Computed values

formula, space group, system, lab value, functional, remark, volume [Å³ per atom]
WScN3, "C2/m, No. 12", -, -, r2SCAN meta-GGA, -, 13.0
Sr3AsClBr2, "P4/mmm, No. 123", "biaxial ε∥ = -0.5%, (001) plane", -, MACE-MPA-0 (machine-learned potential), -, 34.5
GaZnCo2Pt2Hf2, "P-4m2, No. 115", -, -, DFT (PBEsol), -, 14.9
FeInZn3O6, "R3m, No. 160", -, -, r2SCAN meta-GGA, doubtful, 12.0
Ni2In-type NiMnSi, -, external pressure of 3 GPa, -, DFT (PBEsol), -, 10.9
C22H25Br2NO2S2Ge, "P-1, No. 2", -, -, r2SCAN+D3(BJ), -, 11.0
Sc2PdNi3Al2, P3m1, -, -, r2SCAN meta-GGA, -, 15.1
Fe2Ti2Zr2As3, "Amm2, No. 38", -, -, r2SCAN meta-GGA, -, 15.3
Zn8AlGa, C2/m, -, -, DFT (PBEsol), -, 14.7
GaSc4SeS2, "P2/m, No. 10", -, -, r2SCAN+rVV10, -, 19.0
Zr3Hf2Se4Te6, "Cm, No. 8", -3% uniaxial deformation along [100], -, rev-vdW-DF2, -, 27.7
BaAuCdGe2, I-4m2, -, -, r2SCAN meta-GGA, -, 23.7
Mn2La3N3P2, "I4/mmm, No. 139", -, -, HSE06 hybrid DFT, -, 15.6
PbHfN2O8, P-3, -, -, HSE06 hybrid DFT, -, 11.8
FeZrSb, "P6_3mc, No. 186", -, -, r2SCAN meta-GGA, doubtful, 18.9
Rh2Cu2Zn, R-3m, -, -, PET-OMat-S (machine-learned potential), -, 13.3
GaIn5Co8Cr2, "I4/mmm, No. 139", -, -, SevenNet-0 (machine-learned potential), doubtful: it relaxed to a cell whose proportions differ from the given one's by over 8%, 13.8
CrKF2Cl2, "P4/mmm, No. 123", -, -, r2SCAN meta-GGA, not the ground state, 19.8
Hf4InC2As, P-6m2, -, -, r2SCAN meta-GGA, -, 16.7
Li3SbS4, "I4/mmm, No. 139", -, -, mBEEF, -, 17.6
InSbTe2, "P4/mmm, No. 123", -, -, GAM, -, 34.4
RhSrBaGe, "R3m, No. 160", "biaxial ε∥ = -2%, (0001) plane", -, r2SCAN meta-GGA, -, 34.0
Ir2Ga5, C2/c, -1% uniaxial strain along [010], -, PET-MAD-S 1.6 (machine-learned potential), -, 16.3
Zr2BiSb3, Fmm2, -, -, r2SCAN meta-GGA, -, 25.0
Pb5ZnSe3Te3, P3m1, -, -, DFT (PBEsol), -, 29.0
Ga3In2P4Sb, "Cm, No. 8", -2.4% uniaxial deformation along [010], -, DFT (PBEsol), -, 23.3
BiAl2O5, "C2/c, No. 15", -, -, r2SCAN meta-GGA, -, 11.0
MgCs2IBr3, "Immm, No. 71", external pressure of 1.5 GPa, -, SevenNet-0 (machine-learned potential), -, 38.0
Co3Mo, "P-6m2, No. 187", -, Co3Mo (P63/mmc): volume = 11.69 Å³/atom (diffraction), OFR2, -, 11.8
NiPt7, "Fm-3m, No. 225", -2% uniaxial deformation along [111], -, r2SCAN meta-GGA, doubtful, 14.8
Sn2Ni3Sb, "P4/mmm, No. 123", -, -, r2SCAN meta-GGA, -, 16.3
In3Cu12Fe, "P4/mmm, No. 123", +1.5% uniaxial deformation along [100], -, SevenNet-l3i5 (machine-learned potential), -, 13.8